Sn₂Ni₃Ag₂ (C2/m, no. 12), ε_biax = -1.2% in the (001) plane
functional: DFT (PBEsol)
lattice parameter a: 11.58 Å
unit cell dimension b: 3.943 Å
c-axis lattice parameter: 5.384 Å
mass density: 9.048 g cm⁻³
mean nearest-neighbor separation: 2.539 Å
minimum distance from Ni to its nearest neighbors: 2.511 Å

Ga3AlAs4 (I-42m), +0.5% biaxial strain in the (100) plane
functional: PET-OMat-S (machine-learned potential)
lowest zone-center optical phonon frequency (negative if imaginary): 77.08 cm-1

Zn₄HgS₃Se₂ (R3m, no. 160)
functional: MACE-MPA-0 (machine-learned potential)
elastic stiffness coefficient c44: 19.70 GPa
Voigt-Reuss-Hill Poisson ratio ν_VRH: 0.319
longitudinal wave speed cL in a polycrystal: 4.129 km/s
polycrystalline transverse sound velocity: 2.127 km/s
ΘD (elastic): 250.1 K

InGa₃Sb₄ (R3m, no. 160)
functional: DFT (PBEsol)
remark: doubtful: the cell isn't fully relaxed
Voigt–Reuss–Hill shear modulus: 25.20 GPa
polycrystalline Young's modulus (Hill): 63.45 GPa
elastic stiffness coefficient c11: 84.16 GPa
elastic stiffness coefficient c12: 29.52 GPa
elastic stiffness coefficient c13: 23.31 GPa
elastic stiffness coefficient c33: 75.13 GPa

21R-carborundum, +1.5% strain applied along the [0001] axis
functional: Vashishta (force field)
energy difference ΔE with respect to the unstrained lattice: 2.580 meV atom⁻¹
uniaxial tensile stress (negative in compression): 5.321 GPa

TiNF (F-43m)
functional: PET-MAD-S 1.6+D3(BJ) (machine-learned potential)
mean atomic volume: 9.7 Å^3/atom

InGaAlN3 (P3m1)
functional: DFT (PBEsol)
CBM effective mass: 0.15 m_e

Mo₃W (Pmma, no. 51), +1.2% strain applied along the [001] axis
functional: DFT (PBEsol)
calculated E_gap: 0.00 eV

wurtzite zinc monoselenide
functional: r2SCAN meta-GGA
mean atomic volume: 22.7 Å^3/atom
experiment: volume = 22.39 Å³/atom (diffraction)

hcp copper (P6₃/mmc, no. 194)
functional: DFT (PBE)
N(E) within ~0.2 eV of EF: 0.325 states/eV per atom
mean Fermi velocity ⟨vF⟩: 9.977 10⁵ m/s

CdGeNBi (P3m1, no. 156), at a pressure of 2 GPa
functional: revPBE
N(E) within ~0.2 eV of EF: 0.163 states/eV per atom

Al₂NiRu (P4/mmm, no. 123), ε_biax = +3% in the (001) plane
functional: DFT (PBEsol)
N(E) within ~0.2 eV of EF: 0.342 states/eV per atom
mean Fermi velocity ⟨vF⟩: 5.410 10⁵ m/s
energy difference ΔE with respect to the unstrained lattice: 22.89 meV atom⁻¹
mean in-plane stress (negative in compression): 9.614 GPa

NiC₃Sb₄ (I4̄2m, no. 121), at a pressure of 4 GPa
functional: rev-vdW-DF2
N(E) within ~0.2 eV of EF: 0.116 states/eV per atom

tantalum(IV) carbide (P3m1, no. 156)
functional: rVV10
mass density: 12.54 g cm⁻³
mean nearest-neighbor separation: 2.008 Å
lattice parameter a: 3.049 Å
c-axis lattice parameter: 9.521 Å
mean radius of the first coordination shell around the tantalum site: 2.131 Å
experiment: TaC (cubic, Fm-3m): density = 14.5 g/cm³ (293 K)

V₂S₂SeTe, two-dimensional (2D) nanosheet
functional: DFT (PBE)
N(E) within ~0.2 eV of EF: 0.434 states/eV per atom
spin polarization near the Fermi level: -40.47 %
largest atomic spin magnetic moment: 0.826 μ_B

NiCoSi₂ (Pmn2₁, no. 31)
functional: r²SCAN+rVV10
calculated E_gap: 0.00 eV

trinickel aluminide (Fm3̄m, no. 225)
functional: DFT (PBEsol)
mean Fermi velocity ⟨vF⟩: 2.958 10⁵ m/s

TaAgCs₂S₄ (Fddd, no. 70)
functional: DFT (PBE)
formation energy per atom: -1.11 eV/atom

diindium trioxide (Pbcn, no. 60), ε_biax = +0.5% in the (001) plane
functional: r2SCAN meta-GGA
energy difference ΔE with respect to the unstrained lattice: 0.471 meV atom⁻¹
mean in-plane stress (negative in compression): 1.496 GPa

NbHfY₂O₇ (Cm, no. 8)
functional: MACE-MPA-0 (machine-learned potential)
remark: without LO-TO splitting
maximum zone-center phonon frequency (no LO-TO splitting): 767 cm-1

L21 InAg₂Tm
functional: PBE+U
calculated E_gap: 0.00 eV

AlBNSb (R3m)
functional: PBE+D3(BJ)
bulk modulus K: 113 GPa

Ca₃NAs (Pnma, no. 62), ε_biax = +1% in the (010) plane
functional: mBJ
calculated E_gap: 1.64 eV

Cs₃BrI₂ (C2/m, no. 12), ε_biax = +1% in the (010) plane
functional: DFT (PBEsol)
lattice parameter a: 18.98 Å
unit cell dimension b: 6.216 Å
c-axis lattice parameter: 10.96 Å
mass density: 4.603 g cm⁻³
mean nearest-neighbor separation: 3.793 Å
minimum distance from Br to its nearest neighbors: 3.741 Å

AgNS₃ (R3c, no. 161)
functional: SevenNet-l3i5 (machine-learned potential)
lowest zone-center optical phonon frequency (negative if imaginary): 19.58 cm-1

germanium antimonide (Fm3̄m, no. 225)
functional: r2SCAN meta-GGA
remark: doubtful
DOS at EF: 0.456 states/eV per atom

BiRuSr₂O₆ (Fm3̄m, no. 225)
functional: DFT (PBEsol)
remark: not the ground state
net magnetization: 0.30 Bohr magnetons per atom

AgNi₂Ge (Fm3̄m, no. 225), with the lattice vectors of Ni₂ZnGe
functional: r2SCAN meta-GGA
N(E) within ~0.2 eV of EF: 0.478 states/eV per atom
mean Fermi velocity ⟨vF⟩: 6.751 10⁵ m/s
Voigt–Reuss–Hill shear modulus: 31.85 GPa
polycrystalline Young's modulus (Hill): 91.76 GPa
elastic stiffness coefficient c11: 273.4 GPa
elastic stiffness coefficient c12: 249.0 GPa

Al₂InP₃ (P3m1, no. 156), -1% strain applied along the [11̄00] axis
functional: GW (G₀W₀@PBE)
calculated lowest direct bandgap: 2.392 eV

Zr2Br3Cl5 (P1), +2% biaxial strain in the (001) plane, other dimensions held
functional: DFT-LDA
energy difference ΔE with respect to the unstrained lattice: 2.603 meV atom⁻¹
mean in-plane stress (negative in compression): 0.708 GPa

In2GaBAs4 (I-4)
functional: mBJ
CBM effective mass: 0.10 m_e

ZnMgSiGeO₆ (R3, no. 146), +1% uniaxial deformation along [0001], cell otherwise fixed
functional: DFT (PBE)
energy difference ΔE with respect to the unstrained lattice: 0.763 meV atom⁻¹
uniaxial tensile stress (negative in compression): 2.729 GPa